{"compound": "Cd2MnZnTe4", "space_group": "Cm", "method": "r2SCAN0", "theoretical electronic band gap [eV]": 2.67}
{"compound": "monoclinic WO₃", "space_group": "P2₁/c", "system": "-1.6% (001) biaxial strain", "method": "DFT-PBEsol", "cell parameter a [angstrom]": 7.501, "lattice constant b [angstrom]": 7.378, "c lattice constant [angstrom]": 7.748, "crystal density [g/cm³]": 7.184, "nearest-neighbor distance averaged over all atoms [angstrom]": 1.810, "shortest W–neighbor distance in the first coordination shell [angstrom]": 1.778, "measured": "WO3 (monoclinic, P21/c): a = 7.297, b = 7.528, c = 7.68 Å (powder, P21/n setting, XRD Rietveld refinement, on the paper's own axes); unstrained WO3 (P21/c): density = 7.16 g/cm³ (crystalline, approximate)"}
{"compound": "zirconium chromium nitride (Zr₂CrN)", "space_group": "P6₃/mmc", "method": "RPBE", "electronic density of states near the Fermi level (within about 0.2 eV) [states/eV per atom]": 0.581, "electron spin polarization in an energy window around EF [%]": 6.27, "highest spin moment of any atom [Bohr magnetons]": 2.611}
{"compound": "CaPbHf2O6", "space_group": "Pmm2", "method": "WC", "remark": "doubtful", "average electron effective mass [mₑ]": 0.87}
{"compound": "ordered In₀.₇₅Ga₀.₂₅As", "space_group": "P4̄3m", "method": "PET-OMAD-S (machine-learned potential)", "Voigt–Reuss–Hill shear modulus [GPa]": 26.94, "Young's modulus E in the Hill approximation [GPa]": 69.60, "elastic stiffness c11 [GPa]": 79.20, "elastic stiffness c12 [GPa]": 43.92, "elastic stiffness c44 [GPa]": 35.79, "Poisson's ratio (Voigt–Reuss–Hill average)": 0.292}
{"compound": "Mg2Cl3Br", "space_group": "P-6m2", "method": "DFT-PBEsol", "remark": "without LO-TO splitting", "ω_max(Γ) [1/cm]": 346}
{"compound": "cesium gold sulfide (Cs₄Au₆S₅)", "space_group": "P31m", "system": "+4.5% (0001) biaxial strain", "method": "DFT-PBEsol", "average electron effective mass [mₑ]": 0.91}
{"compound": "Ge1 Te1", "space_group": "Pnma", "method": "rVV10", "crystal density [g/cm³]": 5.711, "nearest-neighbor distance averaged over all atoms [angstrom]": 2.894, "cell parameter a [angstrom]": 12.31, "lattice constant b [angstrom]": 4.280, "c lattice constant [angstrom]": 4.420, "smallest separation between any germanium atom and another atom [angstrom]": 2.894, "measured": "Ge1 Te1 (R3m): density = 6.14 g/cm³"}
{"compound": "Ge1 O6 Si2", "space_group": "C222", "system": "-0.8% (001) biaxial strain", "method": "PBE+D3(BJ)", "theoretical electronic band gap [eV]": 4.68}
{"compound": "zirconium titanium nickel silicide (ZrTiNiSi₃)", "space_group": "Amm2", "method": "DFT-PBE", "electronic density of states near the Fermi level (within about 0.2 eV) [states/eV per atom]": 0.738}
{"compound": "Au2HgSiTe4", "space_group": "I-42m", "method": "DFT-PBEsol", "elastic stiffness c44 [GPa]": 24.36, "Poisson's ratio (Voigt–Reuss–Hill average)": 0.369, "longitudinal wave speed cL in a polycrystal [km s⁻¹]": 3.126, "polycrystalline shear wave velocity [km s⁻¹]": 1.423, "elastic Debye temperature θD [K]": 153.3}
{"compound": "Ca3Ga2O5Cl2", "space_group": "I4/mmm", "system": "+1% uniaxial strain along [110]", "method": "PBE+D3(BJ)", "energy relative to the unstrained structure [meV/atom]": 0.827, "uniaxial stress (tension positive) [GPa]": 1.995}